Simulation summary

Crystal & Symmetry & System & Method & Result & experiment \\
\hline
Cs$_{4}$Au$_{2}$AsP & Amm2, no. 38 & -2.4% uniaxial strain along [100] & DFT-PBEsol & computed smallest direct gap 0.775 eV & - \\
HfO$_{2}$ (hafnia) & Pca2$_{1}$, no. 29 & -0.75% uniaxial strain along [001] & hybrid DFT (HSE06) & computed smallest direct gap 6.370 eV; hole mass (harmonic mean over directions) 1.854 m_e; energy relative to the unstrained cell 0.713 meV/atom; uniaxial stress, positive in tension -2.711 GPa & unstrained HfO2 (monoclinic, P21/c): smallest direct gap = 5.61 eV (powder, 300 K, diffuse reflectance) \\
C$_{18}$H$_{16}$N$_{2}$S$_{4}$ & P$\bar{1}$, no. 2 & - & DD-RSH-CAM & computed smallest direct gap 2.511 eV & - \\
GeSn4S7Se3 & P3m1 & on the lattice of ZrSn4S7Se3 & evGW0@PBEsol & computed smallest direct gap 1.346 eV & - \\